First-principles data

[HSE06] AlF6LiNa2 (No. 14): calculated minimum direct band gap = 10.05 eV
[HSE06] O4TeZn (No. 13): calculated minimum direct band gap = 3.07 eV
[r²SCANh] In5P3Te3 (No. 25): calculated minimum direct band gap = 0.43 eV, density = 5.25 g/cm³, signed distance to the hull of all other phases (positive above) = 22 meV per atom
[HSE06] Ba3NiO4 (No. 161): calculated minimum direct band gap = 3.65 eV, calculated E_g^SOC = 3.54 eV
[r2SCAN] GaO6TaTi (No. 33): calculated minimum direct band gap = 3.66 eV
[HSE06+D3] AlCu2InTe4 (No. 82): calculated minimum direct band gap = 1.75 eV, density = 5.86 g/cm³, signed distance to the hull of all other phases (positive above) = 2 meV per atom
[rev-vdW-DF2] In2Mg2S5 (No. 164): calculated minimum direct band gap = 1.08 eV
[HSE06] BiCuO8W2 (No. 2): calculated minimum direct band gap = 2.38 eV [expt.: smallest direct gap = 1.95 eV (triclinic, powder, UV-vis absorption)]
[HSE06] La2O2Se (No. 164): calculated minimum direct band gap = 3.62 eV, calculated E_g^SOC = 3.24 eV
[r²SCANh] Ca3O7Pb2 (No. 36): calculated minimum direct band gap = 2.25 eV, density = 6.39 g/cm³, signed distance to the hull of all other phases (positive above) = 42 meV per atom
[HSE06] As2BaO12W2 (No. 14): calculated minimum direct band gap = 5.01 eV, calculated E_g^SOC = 4.97 eV
[HSE06] O2SnSr (No. 59): calculated minimum direct band gap = 1.89 eV